LaPu2O6 (P-3m1); DFT (r2SCAN); D_calc 9.83 g cm⁻³; E_hull (compound itself excluded from the hull) 19 meV per atom; cohesive energy (E_coh) 6.54 eV atom⁻¹; density of states at the Fermi energy 0.33 per eV per atom
barium indate (Ba2In2O5) (Ima2, #46); DFT (r2SCAN); net magnetic moment μ 0.00 μB per atom
ScAsS (P4/nmm, #129); r2SCAN+rVV10; D_calc 4.67 g cm⁻³; E_hull (compound itself excluded from the hull) 31 meV per atom; cohesive energy (E_coh) 5.01 eV atom⁻¹; density of states at the Fermi energy 0.08 per eV per atom
Fe2MnGa(112) surface (Immm, #71); DFT (r2SCAN); surface energy 1.69 J m⁻²
silver hexafluorotantalate (AgTaF6) (R-3, #148), (11-20) slab; r2SCAN+rVV10 (remark: perhaps lowered by a distortion); surface energy 0.26 J m⁻²
As2TeS2 (C2/m); r2SCAN+rVV10; heat of formation -0.09 eV atom⁻¹
CoAlGe(010) surface (Pnma, #62); DFT (r2SCAN); work function Φ 4.79 eV
Sr2CoN2 (I4/mmm); PBEsol+DMFT at 600 K with a fixed double counting; magnetic-ion contribution to the states at the poorer edge of the DMFT gap (0 if there is no gap or a wide band sets it) 24 %
Ba3FeSbO7 (I4mm, #107); PBEsol+DMFT at 600 K, paramagnetic; largest DMFT instantaneous on-site magnetic moment (z component) 4.70 Bohr magnetons; largest long-lived local moment along one axis in paramagnetic DMFT 4.67 Bohr magnetons; DMFT band gap in the paramagnetic phase 0.0 eV
Na8Al6Si6O25 (R3, #146); hybrid DFT (HSE06); computed E_g 3.23 eV
HgMoO4 (C2/c); DFT (r2SCAN); shear modulus 34 GPa; E 88 GPa
MgBeSi2P4 (I-4, #82); diffusion Monte Carlo on cohesion (with LDA's fixed nodes); DMC atomization energy per atom 3.93 eV atom⁻¹
TiOsGe (Ima2); DFT (r2SCAN); average volume per atom 15.0 Å^3/atom
LaRh3PtB(10-11) surface (P6/mmm, #191); DFT (r2SCAN); surface energy 1.79 J m⁻²
magnesium chromate (MgCrO4) (C2/m, #12); DFT (r2SCAN); net magnetic moment μ 0.00 μB per atom
Ta3Se2 (I4/mmm, #139); r2SCAN+rVV10; D_calc 12.00 g cm⁻³; E_hull (compound itself excluded from the hull) 37 meV per atom; cohesive energy (E_coh) 6.67 eV atom⁻¹; density of states at the Fermi energy 0.35 per eV per atom
NaCdAs (P4/nmm, #129); r2SCAN+rVV10; heat of formation -0.47 eV atom⁻¹
LaPdCuGa2(112) surface (P4/nmm, #129); DFT (r2SCAN); work function Φ 3.73 eV
Pd2MnIn (Fm-3m, #225); DFT (r2SCAN); bulk modulus K 137 GPa
rhombohedral Th2Fe7 (R-3m); DFT (r2SCAN); largest atomic magnetic moment 2.72 Bohr magnetons; volume magnetization μ_0M 1.26 T; absolute value of the spin polarization at E_F 43 %; E(lowest non-FM order) − E(FM) 71 meV per magnetic atom; vs measured: Th2Fe7 (Ce2Ni7 type, P63/mmc): saturation moment per atom = 1.07 μB (0 K)
AgSbTe (C2/m), (201) surface; r2SCAN+rVV10; surface energy 0.40 J m⁻²
TiVGeC (P-3m1, #164); DFT (r2SCAN); ε_d of occupied V states -2.66 eV
Ca3Pd4Si4 (Immm, #71); DFT (r2SCAN); average volume per atom 18.1 Å^3/atom
Ba2V3O9 (P2_1, #4); r2SCAN+U; average volume per atom 14.9 Å^3/atom; vs measured: volume = 14.70 Å³/atom (diffraction)
YCr2B6 (Immm, #71); DFT (r2SCAN); D_calc 5.17 g cm⁻³; E_hull (compound itself excluded from the hull) 33 meV per atom; cohesive energy (E_coh) 5.91 eV atom⁻¹; density of states at the Fermi energy 0.33 per eV per atom
PbPr2Si2S8 (Cc); hybrid DFT (HSE06) (remark: 4f levels left out); computed lowest direct bandgap 3.26 eV; computed band gap including spin-orbit coupling 2.94 eV
Pd7Ag3 (C2/m), no spin; DFT (r2SCAN); bulk modulus K 157 GPa
pyrite-type MgSe2; diffusion Monte Carlo on cohesion (with LDA's fixed nodes, against r2SCAN+rVV10); cohesive energy correction ΔE_coh from diffusion quantum Monte Carlo -0.17 eV atom⁻¹
sodium gallate (NaGaO2) (Pna2_1, #33); the RPA on the volume (on PBEsol's orbitals); volume in the random-phase approximation 13.18 Å^3/atom; vs measured: volume = 13.12 Å³/atom (diffraction)
Na2CoGaO4 (R-3m, #166); hybrid DFT (HSE06); computed lowest direct bandgap 4.41 eV; D_calc 5.09 g cm⁻³; E_hull (compound itself excluded from the hull) 34 meV per atom
Ti2TaSi2 (P4/mbm); DFT (r2SCAN); heat of formation -0.79 eV atom⁻¹
ordered PbSe0.25S0.75 (R-3m, #166); r2SCAN+rVV10; D_calc 7.73 g cm⁻³; E_hull (compound itself excluded from the hull) 4 meV per atom; cohesive energy (E_coh) 3.69 eV atom⁻¹